First-principles data

Sb2SC [P63/mmc]; MACE-MPA-0 (machine-learned potential); Hill-averaged shear modulus G<sub>H</sub> 40.40 GPa; aggregate Young's modulus Y (VRH) 106.3 GPa; single-crystal elastic constant C11 118.1 GPa; single-crystal elastic constant C12 64.76 GPa; single-crystal elastic constant C13 85.51 GPa; single-crystal elastic constant C33 200.4 GPa
Sr3CdF8 [Pm-3m]; PBE+D3 (remark: without LO-TO splitting); highest optical phonon frequency at Γ 355 cm^-1
tsumoite (bismuth monotelluride); DFT (LDA) (remark: doubtful: it includes the strain energy of another functional's geometry); ΔH<sub>f</sub> -0.19 eV/atom; vs experiment: formation enthalpy -34 kJ/mol, or -0.1762 eV/atom (298 K, EMF of concentration cells)
BiCs<sub>2</sub>F<sub>6</sub>Na [P4/mmm]; AM05; volume per atom 20.9 A^3/atom; vs experiment: BiCs2F6Na (Fm-3m): volume 19.40 Å³/atom (diffraction)
ordered Zr<sub>0.5</sub>Hf<sub>0.5</sub>O<sub>2</sub> [Pmmn], at the lattice parameters of ZrTiO<sub>4</sub>; revTPSS; computed min. direct gap 4.497 eV
GaO<sub>3</sub>Ti [R3c]; DFT-PBEsol; crystal density 5.387 g/cc; average nearest-neighbor distance 1.943 Å; cell parameter a 5.095 Å; c lattice constant 13.62 Å; mean bond length between the Ti site and its 6 nearest neighbours 2.035 Å
HfZrVN3 [P-3m1]; MACE-MPA-0 (machine-learned potential); ΔH<sub>f</sub> -1.50 eV/atom
zinc metasilicate (ZnSiO<sub>3</sub>) [Imm2], +2.4% [100] uniaxial strain; DFT-PBEsol; hole effective mass m<sub>h</sub>* harmonically averaged over directions 0.974 m₀; strain energy 5.836 meV/atom; uniaxial tensile stress (negative in compression) 9.005 GPa